DFT results

CuPdRu (R-3m) by r²SCAN => mean atomic volume 13.5 A^3/atom
cubic SrSnO3 (Pm-3m) by r²SCAN => mean atomic volume 13.4 A^3/atom [expt.: SrSnO3 (Pnma): volume = 13.07 Å³/atom (diffraction)]
Os3Si4P3 (Im-3m) by r²SCAN => mean atomic volume 14.7 A^3/atom
Ca3BeV12O32 (Cm) by HSE => mean atomic volume 13.5 A^3/atom